DFT results

crystal, space group, functional, remark, formation energy from the elements [eV per atom], lab value
PbGe9, #44, PET-OMat-S (machine-learned potential), -, 0.07, -
SnGe2O6, #21, RPBE+D3, doubtful: it includes the strain energy of another functional's geometry, -1.32, -
GeSi5C5Sn, #156, DFT (LDA), doubtful: it includes the strain energy of another functional's geometry, -0.07, -
NbNO5, #129, DFT-PBEsol, -, -1.23, -
CoNiSn, P3m1, DFT (LDA), doubtful: it includes the strain energy of another functional's geometry, -0.07, -
AuSb2, #205, revTPSS, -, -0.06, "formation enthalpy -16.2 kJ/mol (298 K, solution calorimetry in liquid Sb)"
Ta2RuNiSi2, #166, DFT (LDA), -, -0.13, -
NbTaSi2, #123, PET-MAD-S 1.6 (machine-learned potential), -, -0.16, -
Mn2PtPd2Ni3, #25, PET-OMat-S (machine-learned potential), -, -0.20, -
CdMg4Se5, #119, PET-OMat-S (machine-learned potential), -, -1.12, -
Nb2S5, I4/mmm, SCAN, doubtful: it includes the strain energy of another functional's geometry, -0.59, -
Ta3SiC4, #215, PET-OMat-S (machine-learned potential), -, 0.08, -